DFT-LDA run on Al4 C1 O4 [Cmc2_1] finished: volume = 12.2 Å³ per atom [measured: volume = 12.46 Å³/atom (diffraction)]
PET-OMat-S (machine-learned potential) run on FeGe2 [I4/mcm], -2.4% uniaxial strain along [001] finished: volume = 14.4 Å³ per atom
r2SCAN meta-GGA run on Mn4ZnGa3Ge4 [Amm2] finished: volume = 15.9 Å³ per atom
HSE06 hybrid DFT run on Au2 Ti1 [I4/mmm] finished: volume = 16.9 Å³ per atom [measured: volume = 16.74 Å³/atom (diffraction)]